First-principles data

NiCu (space group I41/amd) by DFT (PBEsol) => V/N 11 Å³ per atom
full-Heusler TiRu2Al by optB88-vdW => V/N 14 Å³ per atom
B1 barium monotelluride, +1.5% [001] uniaxial strain by r2SCAN meta-GGA => V/N 45 Å³ per atom; vs measured: unstrained BaTe (Fm-3m): volume = 42.62 Å³/atom (diffraction)
CaMg3O4 (space group Pm-3m) by PBE+D3 => V/N 11 Å³ per atom
Li3Sb (space group Fm-3m) by DFT (PBE) => V/N 18 Å³ per atom; vs measured: volume = 17.64 Å³/atom (diffraction)
stannite Cu2CdSiTe4 by SevenNet-l3i5 (machine-learned potential) => V/N 29 Å³ per atom
gold, under biaxial strain of +2% in the (001) plane by DFT (PBE) => V/N 18 Å³ per atom; vs measured: unstrained Au (Fm-3m): volume = 16.96 Å³/atom (diffraction)
rock-salt TiC (space group Fm-3m), +0.8% biaxial strain in the (110) plane by r2SCAN meta-GGA => V/N 10 Å³ per atom; vs measured: unstrained TiC (Fm-3m): volume = 10.13 Å³/atom (diffraction)